| Formula | Symmetry | Case | Method | Cell volume per atom [A^3/atom] | measured |
|---|---|---|---|---|---|
| trigonal Pb₂SnS₂Se | P3m1 | - | HSE06 hybrid DFT | 26.8 | - |
| rhombohedral GeBi₂Te₄ | R3̄m | uniaxially strained by -2.4% along [11̄00] | r2SCAN+rVV10 | 32.2 | unstrained GeBi2Te4 (R-3m): volume 29.61 Å³/atom (diffraction) |
| SrMgZn2F8 | Cmmm | +0.8% biaxial strain in the (001) plane | DFT (PBEsol) | 13.2 | - |
| monoclinic La₆P₂Se₃S | C2 | - | HSEsol | 26.7 | - |
| Ga3BN3As | P3m1 | - | HSE06 hybrid DFT | 12.0 | - |
| ReRh3 | P63/mmc | - | r2SCAN meta-GGA | 13.9 | - |
| monoclinic Zn₂Hg₂SeS₂Te | Pm | - | PET-OMat-S (machine-learned potential) | 26.6 | - |
| 4H-Ge | P63/mmc | -1.6% uniaxial strain along [11-20] | r2SCAN meta-GGA | 22.6 | unstrained Ge (Fd-3m): volume 22.64 Å³/atom (298 K, diffraction) |
| cubic MgHfF₆ | Fm3̄m | - | DFT (PBEsol) | 15.8 | - |
| tetragonal W₅Nb₃ | P4̄m2 | - | WC | 16.8 | - |
| D022 NbAl₃ | I4/mmm | - | HSE06 hybrid DFT | 15.7 | - |
| triclinic CaTlSbBr₅Cl | P1 | - | r2SCAN meta-GGA | 36.5 | - |